| Compound | Symmetry | Case | Method | Remark | Mean atomic volume [Å³/atom] | measured |
|---|---|---|---|---|---|---|
| anatase titanium dioxide | I4_1/amd, tetragonal | starting from the anatase phase | MACE-MPA-0 (machine-learned potential) | - | 11.8 | volume 11.36 Å³/atom (diffraction) |
| WSeTe | Pm, monoclinic | - | optB88-vdW | - | 24.6 | - |
| In4Ga2P3Sb3 | P3m1 | - | GGA-PBE | - | 29.4 | - |
| Pt2Ni2SiGe3 | Pm | +1% uniaxial strain along [001] | r²SCAN | - | 14.6 | - |
| TaVS5 | I4mm, tetragonal | P = 4 GPa | PET-MAD-S 1.6 (machine-learned potential) | - | 29.1 | - |
| Tl4Ga4SSe7 | Pm, monoclinic | (001) biaxial strain, ε = +3% | PET-OMat-S+D3(BJ) (machine-learned potential) | - | 28.0 | - |
| InGaP2 | P3m1, trigonal | (10-10) biaxial strain, ε = -0.75% | GGA-PBE | - | 23.4 | - |
| RuCuAl2 | P4/mmm, tetragonal | - | GGA-PBEsol | - | 13.1 | - |
| Zr2Nb6C3N5 | P3m1, trigonal | - | PET-MAD-S 1.6 (machine-learned potential) | - | 11.8 | - |
| SiGe2C | P3m1, trigonal | - | vdW-DF | doubtful: it relaxed to a cell whose proportions differ from the given one's by over 8% | 19.9 | - |
| HfZrN2 | P4/mmm | +0.8% biaxial strain in the (001) plane | r²SCAN | - | 11.9 | - |
| TaAl | P4/mmm | - | GGA-PBEsol | - | 16.4 | - |
| yttrium | R-3m, rhombohedral | P = 6 GPa | MEAM (force field) | - | 29.9 | Y (P63/mmc) at ambient pressure: volume 33.79 Å³/atom (diffraction) |
| Cd5S3Se2 | Cm, monoclinic | (001) biaxial strain, ε = +1.5% | Stillinger-Weber (force field) | - | 26.5 | - |
| W4Se5Te3 | P3m1 | -2.4% biaxial strain in the (0001) plane | PET-OMAD-S+D3(BJ) (machine-learned potential) | - | 19.6 | - |
| zinc-blende ZnS | - | (001) biaxial strain, ε = -1% | Stillinger-Weber (force field) | - | 19.6 | unstrained ZnS (F-43m): volume 19.09 Å³/atom (diffraction) |